- rhombohedral BiAlO<sub>3</sub> [R3m], (0001) plane strained biaxially by +3%: DFT (r2SCAN) calculated minimum vertical band gap 3.573 eV
- PbHgSe<sub>2</sub>, sheet, in-plane strain: -0.75%, biaxial: HSE03 calculated minimum vertical band gap 0.948 eV
- monoclinic Si<sub>2</sub>COS [Cc]: WC calculated minimum vertical band gap 2.666 eV
- orthorhombic Al<sub>2</sub>B<sub>2</sub>N<sub>3</sub>P [Pmm2], external pressure of 2 GPa: rev-vdW-DF2 calculated minimum vertical band gap 2.013 eV
- GaIn2P2As [P3m1]: DFT (PBE) calculated minimum vertical band gap 0.148 eV
- monoclinic Pb<sub>2</sub>ZrSnSe<sub>6</sub> [Cm]: WC calculated minimum vertical band gap 0.883 eV
- cubic boron phosphide [F-43m], using the BAs cell parameters: HSE06@PBE calculated minimum vertical band gap 4.106 eV [observed: BP (F-43m): smallest direct gap = 4.25 eV (film, photo- and electroreflectance)]
- cubic strontium hafnate [Pm-3m], using the SrTiO<sub>3</sub> cell parameters: revPBE calculated minimum vertical band gap 4.232 eV [observed: SrHfO3 (Pnma): band gap = 6.1 eV (film, spectroscopic ellipsometry)]
- monoclinic TiSi<sub>2</sub>O<sub>6</sub> [C2]: HSE06+D3(BJ)-ATM calculated minimum vertical band gap 6.147 eV
- rocksalt rubidium iodide: HSE06+D4 calculated minimum vertical band gap 4.752 eV [observed: band gap = 6.1 eV (rocksalt)]
- rhombohedral Ag<sub>2</sub>TaNbO<sub>6</sub> [R3]: PBE0@PBE calculated minimum vertical band gap 4.751 eV
- tetragonal yttrium niobate [P-4m2]: DFT (PBE) calculated minimum vertical band gap 2.100 eV [observed: YNbO4 (C2/c): optical gap = 4.4 eV (at an unstated temperature, from Tauc plots of transmittance, on a single crystal)]
- BaFe2HfO6 [R3]: hybrid DFT (HSE06) calculated minimum vertical band gap 3.505 eV, largest local magnetic moment (spin contribution) 4.121 μB
- trigonal CdPbSe<sub>2</sub> [P3m1]: hybrid DFT (HSE06) calculated minimum vertical band gap 2.303 eV
- ZrSnS<sub>2</sub>Se<sub>2</sub>, sheet, uniaxial strain ε<sub>xx</sub> = +2%, x ∥ shortest lattice vector: HSE03 calculated minimum vertical band gap 0.985 eV
- trigonal HfZrS<sub>4</sub> [P-3m1], (0001) plane strained biaxially by +1.6%: HSEsol calculated minimum vertical band gap 2.130 eV
- orthorhombic HfSi<sub>2</sub>O<sub>6</sub> [C222], ε = +2% along [010], all other strain components zero: DFT (PBE) calculated minimum vertical band gap 5.054 eV
- MgZnGeO4 [I212121], +2.4% uniaxial strain along [010], other dimensions held: HSE06@PBE calculated minimum vertical band gap 4.143 eV
- CuAu-ordered InGaP2 [P-4m2]: GW (G₀W₀@PBE) calculated minimum vertical band gap 1.313 eV [observed: Ga0.5In0.5P (alloy, F-43m): band gap = 1.9 eV (298 K, direct, disordered, lattice-matched to GaAs, spectroscopic ellipsometry)]
- hexagonal NaNbS<sub>2</sub> [P6<sub>3</sub>/mmc], (0001) plane strained biaxially by -2.25%: DFT (r2SCAN) calculated minimum vertical band gap 1.586 eV
- Cs2NaInCl6 [Fm-3m], -0.8% biaxial strain in the (001) plane: GLLB-SC calculated minimum vertical band gap 5.931 eV [observed: unstrained Cs2NaInCl6 (Fm-3m): optical gap = 4.9 eV (powder, UV-vis absorption)]
- cubic ZrO2 [Fm-3m]: PBE+U calculated minimum vertical band gap 3.851 eV [observed: ZrO2 (monoclinic, P21/c): smallest direct gap = 5.3 eV (electron energy loss spectroscopy)]
- monoclinic Ge<sub>3</sub>Si<sub>3</sub>N<sub>8</sub> [C2], ε = -4.5% along [001], all other strain components zero: PBE+D3(BJ) calculated minimum vertical band gap 3.219 eV
- monoclinic SiGe [C2/m], +1.5% biaxial strain parallel to (100), zero out-of-plane strain: PBE0@PBE calculated minimum vertical band gap 1.541 eV
- monoclinic Zn<sub>3</sub>As<sub>2</sub>S<sub>2</sub>Cl<sub>8</sub> [C2/m], external pressure of 4 GPa: GLLB-SC calculated minimum vertical band gap 4.038 eV
- wurtzite HgS [P63mc]: mBJ calculated minimum vertical band gap 0.671 eV [observed: HgS (P3121): band gap = 2.0 eV (red form)]
- Sc2Ge2Te5 [P-3m1]: hybrid DFT (HSE06) calculated minimum vertical band gap 1.060 eV
- GaBiO4 [P3121], -3% biaxial strain in the (0001) plane: HSE06@PBE calculated minimum vertical band gap 2.273 eV
- trigonal Mg<sub>2</sub>SSe [P3m1], external pressure of 4 GPa: revPBE+D3(BJ) calculated minimum vertical band gap 3.217 eV
- rhombohedral Cs<sub>2</sub>CdTe<sub>2</sub>O<sub>6</sub> [R-3m]: DFT (PBEsol) calculated minimum vertical band gap 3.662 eV
- tetragonal HZO [P4/mmm], external pressure of 2 GPa: AM05 calculated minimum vertical band gap 3.317 eV
- rhombohedral GaAlO<sub>3</sub> [R3], +3% biaxial strain parallel to (0001), zero out-of-plane strain: HSE06@PBE calculated minimum vertical band gap 5.076 eV [observed: GaAlO3 (alloy, R-3c): band gap = 6.45 eV (film, XPS energy-loss onset)]